DFT results

V4PdAs (P4/mcc) was studied in GGA-PBE, where its lattice parameter along the a axis equals 5.834 Å and its lattice constant c equals 5.123 Å.

Within PBE+D3(BJ), W2Re2Se7Te (Pm) is found to have a lattice parameter along the a axis of 5.815 Å, a b-axis lattice constant of 3.239 Å, a lattice constant c of 12.97 Å, a density ρ of 9.654 g/cc, an average nearest-neighbor distance of 2.536 Å and a β angle of the conventional unit cell of 90.27 degrees.

tetragonal TiZrBa2O6 (No. 123) (+2% biaxial strain in the (001) plane) was studied in GGA-PBE, where its lattice parameter along the a axis equals 5.947 Å, its lattice constant c equals 4.110 Å, its density ρ equals 5.823 g/cc, its average nearest-neighbor distance equals 2.225 Å, its smallest first-neighbour distance of zirconium equals 2.055 Å and its d_max from Zr to its first coordination shell equals 2.165 Å.

Experimentally, unstrained MgTe (P63mc) has a = 4.54, c = 7.395 Å. Experimentally, unstrained MgTe (wurtzite, P63mc) has a density of 3.85 g/cm³. Within GGA-PBE, wurtzite MgTe (No. 186) (+0.8% biaxial strain in the (11-20) plane) is found to have a lattice parameter along the a axis of 4.626 Å, a lattice constant c of 7.559 Å, a density ρ of 3.630 g/cc, an average nearest-neighbor distance of 2.821 Å, a smallest first-neighbour distance of tellurium of 2.821 Å and a d_max from Te to its first coordination shell of 2.834 Å.

monoclinic GaScY6N8 (No. 12) was studied in GGA-PBE, where its lattice parameter along the a axis equals 22.10 Å, its b-axis lattice constant equals 3.381 Å, its lattice constant c equals 5.931 Å, its density ρ equals 5.730 g/cc, its average nearest-neighbor distance equals 2.359 Å and its β angle of the conventional unit cell equals 96.05 degrees.

tetragonal VTaO5 (No. 107) (at 6 GPa) was studied in GGA-PBEsol, where its lattice parameter along the a axis equals 5.071 Å, its lattice constant c equals 8.901 Å, its density ρ equals 4.526 g/cc, its average nearest-neighbor distance equals 1.777 Å, its smallest first-neighbour distance of oxygen equals 1.724 Å and its d_max from O to its first coordination shell equals 1.907 Å.

In experiments on SrMgH4 (Cmc21), a = 3.966, b = 13.685, c = 5.575 Å (295 K, neutron powder diffraction, on the paper's own axes). SrMgH4 (Cmc21) (at 4 GPa) was studied in GGA-PBE, where its lattice parameter along the a axis equals 3.911 Å, its b-axis lattice constant equals 13.02 Å, its lattice constant c equals 5.388 Å, its density ρ equals 2.807 g/cc, its average nearest-neighbor distance equals 1.963 Å and its smallest first-neighbour distance of strontium equals 2.364 Å.

Within GGA-PBE, PrMnB4 (Pbam) is found to have a lattice parameter along the a axis of 6.046 Å, a b-axis lattice constant of 11.71 Å and a lattice constant c of 3.529 Å.